| crystal | space group | case | functional | remark | result | expt. |
|---|---|---|---|---|---|---|
| monoclinic Ga₃Al₅N₃As₅ | Cm | V_Ga (q = 0) (next to 2 As and 2 N), periodic cell with 32 atoms | GGA-PBEsol | - | average displacement of first-nearest-neighbor atoms away from the defect site -0.120 Å; maximum change in position of a host atom 1.004 Å | - |
| phenacite-type Ge₃N₄ | - | - | LDA | - | volume per atom 12.3 Å^3/atom | - |
| Ga2Al2SbPAs2 | Fmm2 | neutral Ga vacancy, 32-atom cell | LDA | doubtful | cell spin magnetic moment 0.000 μ_B; largest atomic spin magnetic moment 0.000 μ_B | - |
| trigonal AlBN₂ | P3m1 | (112̄0)-oriented surface, t_film = 8.6 Å | GGA-PBE | - | EA 2.44 eV | - |
| wurtzite CdSe | - | (112̄0)-oriented surface, t_film = 4.3 Å | HSE06@PBE | - | calculated E_g 2.97 eV | bulk CdSe (wurtzite, P63mc): band gap = 1.75 eV (298 K) |
| hexagonal Ba₃GaN₃ | P6₃/m | (0001)-oriented surface, t_film = 14.2 Å | GGA-PBEsol | - | EA 2.36 eV | - |
| tetragonal Ba₂ZrSnO₆ | P4/mmm | Zrᵢ (q = 0), periodic cell with 30 atoms | GGA-PBEsol | - | maximum change in position of a host atom 1.060 Å | - |
| tetragonal LiFeP | P4/nmm | V_P (q = 0), 24-atom cell, μ_i = μ_i(pure element) | LDA | doubtful: it includes the strain energy of another functional's geometry | defect formation enthalpy ΔH_f 4.77 eV | - |
| orthorhombic PtGe₂ | Pnnm | (100)-oriented surface, t_film = 14.4 Å | GGA-PBEsol | - | electronic density of states near the Fermi level (within about 0.2 eV) 0.455 states/eV per atom | - |
| dhcp Al | - | Pb_Al (site 2 of 2), 1 out of 36 | GGA-PBE | - | substitution energy E_sub 1.48 eV | - |
| nickeline (NiAs) | - | (112̄0)-oriented surface, t_film = 3.6 Å | LDA | - | electronic density of states near the Fermi level (within about 0.4 eV) 0.555 states/eV per atom | - |
| monoclinic TiAl | C2/m | (010)-oriented surface, t_film = 13.2 Å | r²SCAN | - | work function φ 3.44 eV | - |
| tetragonal MoAl₂ | P4/mmm | V_Mo (q = 0), in-plane strain: +0.75% biaxial, plane: (001), cell size: 48 atoms, μ_Mo at the Mo-rich limit | r²SCAN | - | defect formation enthalpy ΔH_f 2.13 eV | - |
| tetragonal Sc₂InN₃ | I4/mmm | V_Sc (q = 0), periodic cell with 30 atoms | AM05 | doubtful: the moment doesn't fit the electron count, so bands are partly filled on this k-mesh | calculated width of the largest electronic gap close to E_F 0.915 eV; calculated gap between the highest occupied and lowest unoccupied levels 0.000 eV | - |
| trigonal MgCdSSe | P3m1 | (112̄0)-oriented surface, t_film = 10.4 Å | RPBE+D3 | - | calculated E_g 2.11 eV | - |
| Rh2O3(II)-type In₂O₃ | - | (010)-oriented surface, t_film = 8.4 Å | GGA-PBE | - | EA 5.94 eV | In2O3 (Ia-3): electron affinity = 4.5 eV |
| cubic perovskite SrZrO₃ | - | - | SevenNet-0 (machine-learned potential) | - | volume per atom 14.8 Å^3/atom | SrZrO3 (Pnma): volume = 13.79 Å³/atom (diffraction) |
| tetragonal SiHfO₄ | P4/nbm | (100)-oriented surface, t_film = 7.5 Å | HSE06@PBE | - | EA 2.85 eV | - |
| SnGe3S2Se2 | Pm | - | rVV10 | - | volume per atom 24.6 Å^3/atom | - |
| tetragonal MoWO₆ | P4mm | V_W (q = 0), 32-atom cell, μ_i = μ_i(pure element) | LDA | doubtful: it includes the strain energy of another functional's geometry | defect formation enthalpy ΔH_f 18.71 eV | - |
| tetragonal CsRbClBr | P4/mmm | - | SCAN | doubtful: it includes the strain energy of another functional's geometry | energy relative to the composition-weighted average of Cs₂ClBr and Rb₂ClBr in their P4/mmm forms 6.329 meV/atom | - |
| monoclinic In₂Ga₂AlAs₅ | Cm | In_As (q = 0) (site 2 of 5), 30-atom cell, μ_i = μ_i(pure element) | GGA-PBE | doubtful: it includes the strain energy of another functional's geometry | defect formation enthalpy ΔH_f 2.31 eV | - |
| γ-TaNO | - | (001)-oriented surface, t_film = 6.4 Å | GGA-PBEsol | - | surface energy σ 1.27 J m-2 | - |
| CsOs2O6 | I41/amd | H substituting for O, 1 in 24 | GGA-PBE | doubtful: the average over energy may be far from the value at the Fermi level itself, and can even change the other way | electronic density of states near the Fermi level (within about 0.4 eV) 0.550 states/eV per atom | - |
| Fe2CoAu | Pmmm | (110) surface, 8.7 Å film | GGA-PBE | - | surface energy σ 1.50 J m-2 | - |
| HfO2 | - | (100) film, about 9 Å thick, with Sn for the outermost Hf | LDA | - | EA 5.51 eV | - |
| MgCd2Zn3O6 | R3 | - | LDA | - | electron effective mass 0.13 m0 | - |
| ilmenite-type LiNbO₃ | R3̄ | (0001)-oriented surface, t_film = 14.2 Å | GGA-PBEsol | - | EA 2.76 eV | LiNbO3 (R3c): electron affinity = 1.5 eV |
| orthorhombic MoCr₂Si₆ | C222 | (001)-oriented surface, t_film = 19.3 Å | LDA | doubtful: it includes the strain energy of another functional's geometry | surface energy σ 2.28 J m-2 | - |
| rhombohedral Ca₂NBr | R3̄m | V_Ca (q = 0), +2.25% biaxial strain in the (0001) plane of the ordered structure, 28-atom supercell | PBE+D4 | - | cell spin magnetic moment 2 μ_B; largest atomic spin magnetic moment 0.364 μ_B | - |
| orthorhombic TaNb₂C₃ | Immm | (001)-oriented surface, t_film = 14.3 Å | vdW-DF-cx | doubtful: it includes the strain energy of another functional's geometry | surface energy σ 3.52 J m-2 | - |
| orthorhombic BaPb | Cmcm | (010)-oriented surface, t_film = 19.4 Å | PW91 | - | work function φ 2.07 eV | - |